First-principles data

* hexagonal PtScMgSi (P6$_{3}$mc): PW91 average DOS within approximately ±0.2 eV of the Fermi level 0.286 states/eV per atom
* zinc-blende ZnSe (F-43m), (110) surface, 8.1 Å film: LDA+U ionisation energy 6.1 eV; vs measured: ionisation energy 6.82 eV ((110) face, photothreshold)
* ZrGa2-type Al$_{2}$Ti (100) surface, t$_{film}$ = 7.9 Å: RPBE work function 4.1 eV
* monoclinic Sb$_{4}$S$_{4}$BrI$_{3}$ (Pm), neutral I antisite on the S site (site 3 of 4), 24-site supercell, all Δμ = 0 relative to the elemental phases: PET-OMAD-S+D3(BJ) (machine-learned potential) E$_{f}$ 0.6 eV
* orthorhombic SiO$_{2}$ (100) surface (Pna2$_{1}$), t$_{film}$ = 10.2 Å: MACE-MPA-0 (machine-learned potential) specific surface energy 1.8 J/m^2; vs measured: SiO2 (amorphous): mean surface energy 0.259 J/m² (296 K, heat of solution)
* hexagonal MoC (P6$_{3}$/mmc), Sb-for-Mo substitution, 1 of 18 replaced: PET-OMAD-S (machine-learned potential) energy of substitution 5.1 eV
* orthorhombic Al$_{3}$Cu$_{2}$Ir (100) surface (Cmmm), t$_{film}$ = 8.4 Å: GGA-PBEsol average DOS within approximately ±0.2 eV of the Fermi level 0.270 states/eV per atom
* orthorhombic InS (Pnnm): r2SCAN meta-GGA unit cell dimension a 4.707 angstrom, length of lattice vector b 10.66 angstrom, unit cell dimension c 3.963 angstrom; vs measured: a = 4.443, b = 10.642, c = 3.94 Å (diffraction, on the paper's own axes)
* CoNiSi4 (R-3m), neutral Si-on-Ni antisite, 24-atom cell: r2SCAN meta-GGA average DOS within approximately ±0.4 eV of the Fermi level 0.237 states/eV per atom
* trigonal Sc$_{2}$Ge$_{2}$S$_{5}$ (P$\bar{3}$m1), sheet, 1L: LAK calculated electronic band gap 1.4 eV
* Zr2N (P42/mnm), O substituting for N, 1 in 8: GGA-PBEsol unit cell dimension a 5.369 angstrom, unit cell dimension c 3.272 angstrom, average bond length at the dopant site (6 nearest neighbors) 2.268 angstrom, atomic volume change ΔΩ/Ω$_{0}$ -0.150 %
* monoclinic Pt$_{2}$SnS$_{6}$ (C2/m), sheet, 2-layer: PET-OMAD-S+D3(BJ) (machine-learned potential) cleavage energy 0.6 J/m^2